tetragonal F in I4/m, no. 87 by HSE06+D3 (remark: doubtful: two programs disagree under rVV10) -> cell parameter a 9.488 Å, unit-cell parameter c 3.119 Å, mean nearest-neighbor separation 1.390 Å
InGa5Se5S in Cm by r2SCAN+D3(BJ) -> cell parameter a 16.25 Å, unit cell dimension b 3.772 Å, unit-cell parameter c 11.87 Å, crystal density 4.964 g/cm³, mean nearest-neighbor separation 2.433 Å, conventional-cell β 125.1 °
ilmenite-type NbLiO₃ by DFT-HSE06 -> cell parameter a 5.198 Å, unit-cell parameter c 14.29 Å, crystal density 4.404 g/cm³, mean nearest-neighbor separation 1.931 Å, min. O–1NN distance 1.875 Å, maximum distance from O to its first-shell neighbors 2.265 Å [lab value: a = 5.212, c = 14.356 Å (powder, Powder X-ray Rietveld refinement); NbLiO3 (R3c): density = 4.7 g/cm³ (single crystal, Li-deficient)]
Cd2Zn4SeS5 in P1, +1% uniaxial strain along [001] by DFT-r2SCAN -> cell parameter a 6.806 Å, unit cell dimension b 6.823 Å, unit-cell parameter c 6.930 Å, crystal density 4.578 g/cm³, mean nearest-neighbor separation 2.377 Å, min. S–1NN distance 2.322 Å
orthorhombic Pb₂Fe in Fmmm, no. 69 by DFT-PBEsol -> cell parameter a 5.453 Å, unit cell dimension b 9.611 Å, unit-cell parameter c 9.660 Å, crystal density 12.34 g/cm³, mean nearest-neighbor separation 2.836 Å
trigonal Ti₃C₂N in P3̄m1, no. 164, +2.4% uniaxial strain along [1-100] by DFT-r2SCAN -> cell parameter a 3.087 Å, unit-cell parameter c 7.419 Å, crystal density 4.997 g/cm³, mean nearest-neighbor separation 2.135 Å, min. N–1NN distance 2.157 Å, maximum distance from N to its first-shell neighbors 2.204 Å
BiAgCs₂Br₆ double perovskite by DFT-HSE06 -> cell parameter a 11.42 Å, crystal density 4.742 g/cm³, mean nearest-neighbor separation 3.089 Å [lab value: a = 11.27 Å (cubic double perovskite, single crystal, single-crystal X-ray diffraction)]
NbVAu2 in P4/mmm, +0.75% biaxial strain in the (110) plane by DFT-r2SCAN -> cell parameter a 3.944 Å, unit-cell parameter c 4.214 Å, crystal density 13.63 g/cm³, mean nearest-neighbor separation 2.764 Å, min. V–1NN distance 2.764 Å, maximum distance from V to its first-shell neighbors 2.886 Å
tetragonal Mo₂LaSi₂C in P4/mmm, no. 123 by DFT-r2SCAN -> cell parameter a 4.236 Å, unit-cell parameter c 5.479 Å, crystal density 6.738 g/cm³, mean nearest-neighbor separation 2.338 Å
rhombohedral Sc₂SbSe in R3̄m, no. 166 by DFT-PBEsol -> cell parameter a 3.942 Å, unit-cell parameter c 19.57 Å, crystal density 5.497 g/cm³, mean nearest-neighbor separation 2.769 Å
tetragonal AgTaZr in P4/nmm, no. 129 by DFT-r2SCAN -> cell parameter a 3.418 Å, unit-cell parameter c 9.853 Å, crystal density 10.96 g/cm³, mean nearest-neighbor separation 2.876 Å
tetragonal CuNi₃Co₂ in P4/mmm, no. 123 by DFT-r2SCAN -> cell parameter a 2.461 Å, unit-cell parameter c 10.61 Å, crystal density 9.240 g/cm³, mean nearest-neighbor separation 2.449 Å, average distance d_avg from Cu to the 12 nearest atoms 2.494 Å
Mo2WSe6 in Cm by HSE06+D3 -> cell parameter a 5.657 Å, unit cell dimension b 9.797 Å, unit-cell parameter c 6.823 Å, crystal density 7.764 g/cm³, mean nearest-neighbor separation 2.508 Å, conventional-cell β 106.0 °
KBiSe2 in R3m, at 6 GPa by DFT-r2SCAN -> cell parameter a 4.084 Å, unit-cell parameter c 22.56 Å, crystal density 6.209 g/cm³, mean nearest-neighbor separation 2.952 Å, min. Se–1NN distance 2.893 Å, maximum distance from Se to its first-shell neighbors 3.163 Å
zinc-blende GeC in F-43m by DFT-r2SCAN -> cell parameter a 4.571 Å, crystal density 5.888 g/cm³, mean nearest-neighbor separation 1.979 Å, average distance d_avg from Ge to the 4 nearest atoms 1.979 Å
rhombohedral InSc₂Y₂N₅ in R3m, no. 160 by DFT-r2SCAN -> cell parameter a 3.332 Å, unit-cell parameter c 40.32 Å, crystal density 5.818 g/cm³, mean nearest-neighbor separation 2.328 Å
CrSnO2 in P63/mmc, +1.5% biaxial strain in the (11-20) plane by DFT-r2SCAN -> cell parameter a 3.085 Å, unit-cell parameter c 13.29 Å, crystal density 6.229 g/cm³, mean nearest-neighbor separation 2.099 Å, min. Cr–1NN distance 2.021 Å, maximum distance from Cr to its first-shell neighbors 2.042 Å
orthorhombic GeCu₂O₄ in Fddd, no. 70, +1% biaxial strain in the (110) plane by DFT-HSE06 -> cell parameter a 5.568 Å, unit-cell parameter c 10.02 Å, crystal density 5.643 g/cm³, mean nearest-neighbor separation 1.815 Å, min. Cu–1NN distance 1.931 Å, maximum distance from Cu to its first-shell neighbors 1.951 Å
MgCd2Be2Te5 in I-4m2 by DFT-r2SCAN -> cell parameter a 4.318 Å, unit-cell parameter c 31.69 Å, crystal density 5.088 g/cm³, mean nearest-neighbor separation 2.648 Å, min. Mg–1NN distance 2.759 Å, maximum distance from Mg to its first-shell neighbors 2.759 Å
β-BeO, +2% biaxial strain in the (110) plane by DFT-r2SCAN -> cell parameter a 4.636 Å, unit-cell parameter c 2.739 Å, crystal density 2.824 g/cm³, mean nearest-neighbor separation 1.636 Å, min. O–1NN distance 1.628 Å, maximum distance from O to its first-shell neighbors 1.688 Å [lab value: unstrained BeO (beta, tetragonal, P42/mnm): density = 2.69 g/cm³; unstrained BeO (β, P42/mnm): a = 4.75, c = 2.74 Å]
orthorhombic PdSrH₄ in Immm, no. 71 by DFT-r2SCAN -> cell parameter a 4.175 Å, unit cell dimension b 5.030 Å, unit-cell parameter c 7.055 Å, crystal density 4.440 g/cm³, mean nearest-neighbor separation 1.807 Å, average distance d_avg from Pd to the 4 nearest atoms 1.632 Å
rhombohedral ordered Hg₀.₂₅Zn₀.₇₅Te in R3m, no. 160 by DFT-HSE06 -> cell parameter a 4.417 Å, unit-cell parameter c 43.39 Å, crystal density 6.164 g/cm³, mean nearest-neighbor separation 2.680 Å
tetragonal Cu₂BaO₂ in I4₁/amd, no. 141 by DFT-HSE06 -> cell parameter a 5.753 Å, unit-cell parameter c 10.05 Å, crystal density 5.920 g/cm³, mean nearest-neighbor separation 1.994 Å, average distance d_avg from Cu to the 2 nearest atoms 1.835 Å [lab value: a = 5.722, c = 10.064 Å (diffraction)]
trigonal SnHf₂S₆ in P3̄m1, no. 164 by HSE06+D3 -> cell parameter a 3.626 Å, unit-cell parameter c 18.13 Å, crystal density 5.373 g/cm³, mean nearest-neighbor separation 2.540 Å, min. S–1NN distance 2.534 Å, maximum distance from S to its first-shell neighbors 2.551 Å